First-principles data

Task: estimate the PBE+D3(BJ) result for cubic Lu<sub>2</sub>HgS<sub>4</sub> in Fd-3m, no. 227.
Answer: calculated band-gap energy 0.30 eV

Task: estimate the GGA-PBE result for tetragonal Zr<sub>2</sub>OsCu in P4/mmm, no. 123.
Answer: min. optical phonon freq. at Γ (imag. as negative) 116.6 cm-1

Task: estimate the PBE+D3(BJ) result for triclinic Sn<sub>3</sub>Se<sub>4</sub>S<sub>2</sub> in P-1, no. 2.
Answer: enthalpy of formation -0.43 eV per atom

Task: estimate the PBEsol+D3(BJ) result for the (1 1 0) facet of tetragonal AgInSe<sub>2</sub> (4.4 Å film).
Answer: conduction band minimum below the vacuum level 4.18 eV

Task: estimate the GGA-PBEsol result for Li in R-3m.
Answer: volume per atom 20.1 Å3/atom
Experiment gives Li (Im-3m) a volume of 21.63 Å³/atom (293 K, diffraction).

Task: estimate the r²SCAN result for neutral Zr<sub>Ti</sub> in orthorhombic ordered BaZr<sub>0.5</sub>Ti<sub>0.5</sub>O<sub>3</sub> in Pmm2, no. 25 (40-atom cell).
Answer: calculated largest spacing between adjacent energy levels near the Fermi level 2.894 eV and calculated ε(lowest unoccupied) − ε(highest occupied) 2.894 eV
Measurements on undoped BaZr0.5Ti0.5O3 (alloy, Pm-3m) find a band gap of 3.3 eV (diffuse reflectance).

Q: What does LAK give for a neutral C interstitial in PdNiP in P31m (27-atom cell, from the pure elements) (remark: doubtful: it includes the strain energy of another functional's geometry)?
A: The defect formation enthalpy ΔH<sub>f</sub> is 5.18 eV.

Task: estimate the PW91 result for the (001) surface of Cu in Fm-3m (8.9 Å film).
Answer: surface energy 1.76 J/m2
When Cu (Fm-3m) is measured, the mean surface energy is 1.65 J/m² (solid-vapor).

Task: estimate the DFT-LDA result for the (1 0 0) facet of monoclinic LiNiO<sub>2</sub> in C2/m, no. 12 (7.1 Å film) (remark: doubtful: it includes the strain energy of another functional's geometry).
Answer: surface energy 1.65 J/m2

Q: What does DFT-LDA give for the (0001) facet of hexagonal Na<sub>3</sub>Sb in P6<sub>3</sub>/mmc, no. 194 (19.1 Å film)?
A: The calculated direct band gap is 0.444 eV.
Experiment gives bulk Na3Sb (α, P63/mmc) a band gap of 1.1 eV.

Task: estimate the DFT-LDA result for the (11-20) facet of hexagonal close-packed Ir (4.1 Å film).
Answer: vacuum work function 5.39 eV
Experiment gives Ir (phase not stated) a work function of 5.4 eV (zero-temperature intercept of linear fit in T).

Q: What does GGA-PBE give for Ti<sub>Ni</sub> in MnP-type NiSi in Pnma, no. 62 (1 in 16)?
A: The lattice parameter a is 5.249 Å, the b-axis length is 3.322 Å, the c-axis length is 5.736 Å, the ⟨d⟩ from the doped site to its 10 NNs is 2.593 Å and the change in average atomic volume is 2.348 %.

Q: What does GGA-PBE give for tetragonal ordered Al<sub>0.5</sub>In<sub>0.5</sub>P in P-4m2, no. 115?
A: The B<sub>0</sub> is 72 GPa.

Task: estimate the GGA-PBEsol result for orthorhombic TaTi<sub>3</sub>Si<sub>3</sub>Ge in Pmm2, no. 25.
Answer: DOS within ~0.4 eV of E<sub>F</sub> 0.594 states/eV per atom

Q: What does GGA-PBEsol give for Te<sub>As</sub> (site 5 of 5) in trigonal Ga<sub>2</sub>Al<sub>4</sub>PAs<sub>5</sub> in P3m1, no. 156 (1 in 15) (remark: doubtful: it includes the strain energy of another functional's geometry)?
A: The substitutional energy is 0.97 eV.

Task: estimate the rVV10 result for the (0 0 1) facet of orthorhombic W<sub>2</sub>MoSi<sub>6</sub> in Fmmm, no. 69 (20.4 Å film).
Answer: DOS within ~0.2 eV of E<sub>F</sub> 0.325 states/eV per atom

Task: estimate the r²SCAN result for ScInTa2O8 in Cm (remark: doubtful: the cell and its end members may not have kept one structure).
Answer: excess enthalpy over a mechanical mixture of Cmc21 ScTaO<sub>4</sub> and Cmc21 InTaO<sub>4</sub> 10.84 meV atom⁻¹

Task: estimate the GGA-PBE result for rhombohedral ordered Hf<sub>0.25</sub>Ti<sub>0.75</sub>N in R-3m, no. 166.
Answer: DOS within ~0.4 eV of E<sub>F</sub> 0.411 states/eV per atom

Q: What does DFT-LDA give for tetragonal FePt<sub>2</sub>Hg in P4/mmm, no. 123?
A: The DOS within ~0.2 eV of E<sub>F</sub> is 0.641 states/eV per atom, the mean magnitude of the group velocity on the Fermi surface is 4.520 10⁵ m/s, the spin polarization P close to the Fermi level is -51.11 % and the maximum atom-resolved spin moment is 3.065 μ_B.

Q: What does GGA-PBEsol give for Sn<sub>Ti</sub> (next to 3 C and 3 N) in trigonal Ti<sub>3</sub>CN<sub>2</sub> in P-3m1, no. 164 (1 in 12)?
A: The lattice parameter a is 3.020 Å, the c-axis length is 7.419 Å, the ⟨d⟩ from the doped site to its 6 NNs is 2.194 Å and the change in average atomic volume is 2.779 %.

Q: What does HSE give for the (110) surface of rock-salt LiCl in Fm-3m (7.2 Å film)?
A: The ionization energy is 7.69 eV.

Task: estimate the HSE result for the (1 1 0) facet of tetragonal ordered Mg<sub>0.75</sub>Zn<sub>0.25</sub>O in P4/mmm, no. 123 (6.4 Å film).
Answer: calculated direct band gap 4.420 eV

Task: estimate the vdW-DF-C09 result for a sheet of BiSbTe3 in C2/m (1 layer).
Answer: cleaving energy 0.46 J/m2

Q: What does GGA-PBE give for neutral Ni<sub>Fe</sub> (site 1 of 2) in triclinic Fe<sub>2</sub>PdNiSb<sub>12</sub> in P-1, no. 2 (32-atom cell)?
A: The total spin magnetic moment of the cell is 0.074 μ_B and the maximum atom-resolved spin moment is 0.026 μ_B.